First-principles data

Within GGA-PBEsol, Sr₂Rh₄NiP₃ in P4̄m2, #115 is found to have a crystal density of 7.497 g cm⁻³, a nearest-neighbor distance averaged over all atoms of 2.517 angstrom, a lattice parameter a of 4.121 angstrom, a cell length c of 9.633 angstrom and a mean first-shell distance at the P site of 2.402 angstrom.

Mo₂N in I4₁/amd, #141 (+3.6% [110]/[001] shear strain) was studied in LDA (VWN), where its electronic DOS in a window of about ±0.2 eV centered on the Fermi energy equals 0.699 states/eV per atom.

Within mBEEF, Zr₂NiRu in Pmc2₁, #26 is found to have an electronic DOS in a window of about ±0.2 eV centered on the Fermi energy of 0.527 states/eV per atom.

C₁₂Br₈N₄S₂ in C2/m, #12 was studied in r2SCAN+D3(BJ), where its mean first-shell distance at the Br site equals 1.875 angstrom.

Within HSE06+BSE, HfW₂O₈ in P3̄m1, #164 is found to have a binding energy of the lowest Q = 0 exciton of 1.337 eV, an optical gap (lowest bright exciton) of 3.951 eV and an index of refraction n at a wavelength of 589 nm accounting for electron-hole attraction of 2.028.

Sr₂Mn₄Si₃Ge in Amm2, #38 (at p = 8 GPa) was studied in optB86b-vdW, where its total magnetic moment per atom equals 0.71 μB per atom.

HfGeO₄ in Cmmm, #65 was studied in MS2 (remark: doubtful: it includes the strain energy of another functional's geometry), where its E_f equals -2.53 eV/atom.

MnN2Se2 in P-3m1 (+3% biaxial strain in the (0001) plane) was studied in GGA-PBEsol, where its total magnetic moment per atom equals 0.60 μB per atom.

CaAl₂Se₂S₂ in P4̄, #81 was studied in SCAN0, where its calculated lowest direct bandgap equals 5.604 eV.

In8AlGaP6Sb4 in C2 (+4.5% shear strain between [100] and [010]) was studied in HSE, where its calculated VBM–CBM gap equals 0.56 eV.

Sc₂V₂O₇ in C2/m, #12 (FM ordering) was studied in GGA-PBEsol, where its V/N equals 12.6 Å^3/atom.

CoV in Pm3̄m, #221 (ε_[110] = +1%, uniaxial) was studied in LAK, where its electronic DOS in a window of about ±0.2 eV centered on the Fermi energy equals 0.348 states/eV per atom, its Fermi velocity averaged over the Fermi surface equals 2.626 10⁵ m/s, its spin polarization near E_F equals 75.90 %, its maximum local spin moment equals 1.780 Bohr magnetons, its strain energy equals 1.038 meV per atom and its tension-positive uniaxial stress equals 2.842 GPa.

Within WC, IrCo₃Al₄ in P4/mmm, #123 is found to have an electronic DOS in a window of about ±0.2 eV centered on the Fermi energy of 0.473 states/eV per atom.

hexagonal U₂N₃ was studied in LDA, where its electronic DOS in a window of about ±0.2 eV centered on the Fermi energy equals 1.348 states/eV per atom, its spin polarization near E_F equals 43.06 % and its maximum local spin moment equals 0.942 Bohr magnetons.

Nb3Ti2Mo2 in R-3m was studied in PET-OMat-S (machine-learned potential), where its E_f equals -0.05 eV/atom.

Cu₃AgSn₂S₄Se₂ in P1, #1 was studied in r²SCAN, where its E_f equals -0.37 eV/atom.

FeCo₄Cu₃ in Pmmm, #47 (biaxially strained by +2% in the (100) plane) was studied in EAM (force field), where its V/N equals 11.6 Å^3/atom.

Within LDA, SbCl₅ in P2₁/c, #14 is found to have a calculated lowest direct bandgap of 1.180 eV.

Within MACE-MPA-0 (machine-learned potential), MgCdY₆In₄ in P4/mmm, #123 is found to have a bulk modulus K of 56 GPa.

Pt2Ni3TiAl6 in Amm2 was studied in GGA-PBEsol, where its V/N equals 13.3 Å^3/atom.

Within mBEEF, Ti3NbMn4 in Fmmm is found to have a calculated VBM–CBM gap of 0.00 eV.

PuIn₃ in Pm3̄m, #221 was studied in HSE12s (remark: not the ground state), where its calculated VBM–CBM gap equals 0.00 eV.

Within HSE06+D3, C7BrF4N in Pna21 is found to have a V/N of 14.6 Å^3/atom. Measurements on C7BrF4N (Pna21) find a volume of 14.34 Å³/atom (180 K, diffraction).

NiCu₄Al₂ in R3̄m, #166 (+2.4% uniaxial deformation along [112̄0], cell otherwise fixed) was studied in r²SCAN, where its nearest-neighbor distance averaged over all atoms equals 2.501 angstrom, its shortest bond length from Al to its first coordination sphere equals 2.471 angstrom and its longest center-to-vertex distance in the Al coordination polyhedron equals 2.712 angstrom.